| crystal | space group | case | experiment | functional | remark | result |
|---|---|---|---|---|---|---|
| Fe2Te3O9 | P63/m | - | Fe2Te3O9 (phase not stated): ordered moment = 4.6 μB (for Fe, helical structure, plane normal along c, neutron diffraction) | DFT (r2SCAN) | - | largest spin moment on one atom 4.130 μB |
| GeInSbSe4 | I-4m2 | - | - | DFT-PBE | doubtful: it includes the strain energy of another functional's geometry | formation energy -0.20 eV/atom |
| MgMnS2 | P-4m2, #115 | - | - | DFT-PBE | - | bulk modulus 55 GPa |
| ordered Mg0.5Cd0.5Se0.25Te0.75 | Amm2, #38 | under uniaxial strain of +2% in the [001] direction | - | DFT-PBE | - | theoretical smallest direct gap 1.072 eV |
| TmCr2Fe10 | Immm, #71 | - | - | DFT-PBE | - | volume 12.5 Å³/atom |
| MgZn2O3 | C2/m, #12 | under uniaxial strain of +0.8% in the [100] direction | - | rigid-ion Morse (force field) | - | energy relative to the unstrained cell 0.513 meV/atom; uniaxial stress, positive in tension 2.233 GPa |
| WRuP2Br2 | P-6m2, #187 | - | - | rSCAN | - | density of states within about 0.2 eV of the Fermi level 1.113 states/eV per atom |
| AuInAsCl | P3m1, #156 | - | - | PBE+rVV10L | doubtful: it includes the strain energy of another functional's geometry | formation energy -0.16 eV/atom |
| BiIn2GaO6 | R3, #146 | - | - | DFT-PBE | - | lowest optical phonon at the zone centre (negative if imaginary) 102.6 cm⁻¹ |
| 3C-silver | - | - | bulk modulus = 103.8 GPa (300 K, adiabatic) | RPBE | - | bulk modulus 71 GPa |
| ThFe4Al8 | I4/mmm, #139 | - | - | MACE-MPA-0 (machine-learned potential) | - | bulk modulus 117 GPa |
| MgZnGe2O6 | R3 | - | - | DFT-PBEsol | without LO-TO splitting | highest zone-center phonon 680 cm-1 |
| K2Pb2CS | P3m1, #156 | - | - | DFT (LDA) | - | theoretical band gap 0.00 eV |
| cubic barium stannate | Pm-3m, #221 | - | volume = 13.87 Å³/atom (diffraction) | DFT-PBE | - | volume 14.6 Å³/atom |
| ordered Mg0.125Zn0.875O | P3m1, #156 | - | - | DFT (LDA) | doubtful: it includes the strain energy of another functional's geometry | formation energy -1.81 eV/atom |
| Ca2La | Fd-3m, #227 | - | - | DFT (r2SCAN) | - | density 2.740 g/cm³; mean distance to the nearest neighbour 3.815 Å; lattice constant a 10.20 Å; mean distance from the Ca site to its 6 nearest neighbours 3.607 Å |
| InLaNb2O7 | I-4m2, #119 | - | - | DFT-PBEsol | doubtful: the gap is so narrow that the bands may be inverted | hole mass (harmonic mean over directions) 1.842 m_e |
| In2Si2O7 | C2/m | +2% biaxial strain in the (001) plane, other dimensions held | - | DFT-PBEsol | - | mean distance to the nearest neighbour 1.739 Å; shortest distance from Si to its first shell of neighbours 1.629 Å; longest distance from Si to its first shell of neighbours 1.656 Å |
| ScVC2 | R-3m, #166 | - | - | DFT-PBEsol | - | density of states within about 0.2 eV of the Fermi level 0.225 states/eV per atom; mean Fermi velocity 3.968 10⁵ m/s |
| Fe7Pt | Im-3m, #229 | at the lattice parameters of Fe7Co | - | WC | - | magnetic moment 1.94 μB/atom |
| TiHfCN | P4/mmm, #123 | - | - | DFT-PBE | - | elastic Debye temperature 659.2 K |
| Be3MgO4 | I-42m | - | - | r2SCAN+rVV10 | doubtful | hole mass (harmonic mean over directions) 1.120 m_e |
| BaAl2HfO6 | P4/mmm, #123 | - | - | DFT-PBEsol | - | theoretical band gap 2.05 eV |
| Cd4Hg2STe5 | P3m1, #156 | under uniaxial strain of +2% in the [0001] direction | - | DFT (LDA) | - | energy relative to the unstrained cell 2.323 meV/atom; uniaxial stress, positive in tension 1.175 GPa |
| ordered AlTe0.25Se0.25S0.5 | - | sheet | - | HSE06@PBE | - | theoretical smallest direct gap 2.125 eV |
| Sr2GaTaO6 (strontium gallium tantalate) | I4/m, #87 | under uniaxial strain of -3% in the [001] direction | - | DFT-PBE | - | theoretical band gap 4.07 eV |
| MoWS4 | P-6m2 | - | MoWS4 (alloy, P63/mmc): smallest direct gap = 1.85 eV (photoluminescence) | rev-vdW-DF2 | - | theoretical smallest direct gap 1.512 eV |
| Ba2TiPbO6 | P4/mmm, #123 | - | - | MACE-MPA-0 (machine-learned potential) | - | volume 14.7 Å³/atom |
| GaSi11 | Cm, #8 | - | - | DFT-PBEsol | doubtful | density of states within about 0.4 eV of the Fermi level 0.311 states/eV per atom |
| InGaAlN3 | P3m1, #156 | (0001) in-plane biaxial strain of +1.5% | - | DFT-PBE | - | energy relative to the unstrained cell 5.268 meV/atom; mean in-plane stress, positive in tension 4.644 GPa |
| ScNb2 | P63/mmc, #194 | - | - | DFT-PBE | - | density of states within about 0.2 eV of the Fermi level 1.156 states/eV per atom |
| Li2CuCl3 | P-3m1, #164 | P = 9 GPa | - | DFT-PBEsol | - | change in volume -13.32 % |